DFT results

Crystal; Symmetry; Theory; Cell volume per atom [Å³/atom]; experimental value
HfSn3S5Se3; Pm; r2SCAN+D3(BJ); 24.3; -
UAsS; P4/nmm; DFT-PBEsol; 19.1; volume = 20.18 Å³/atom (diffraction)
Pt6AlIn; Fm-3m; SCAN+rVV10; 14.9; -
Ta2TiNb3W8Cr2; Pm; DFT-r2SCAN; 16.0; -
Ti4Ir3; P6_3/m; DFT-r2SCAN; 15.5; -
Ti3CuAl2; P2/m; DFT-PBEsol; 15.0; -
TaNb3Ru2; Amm2; vdW-DF3-opt2; 16.4; -
Ta7Nb; I4/mmm; DFT-r2SCAN; 18.0; -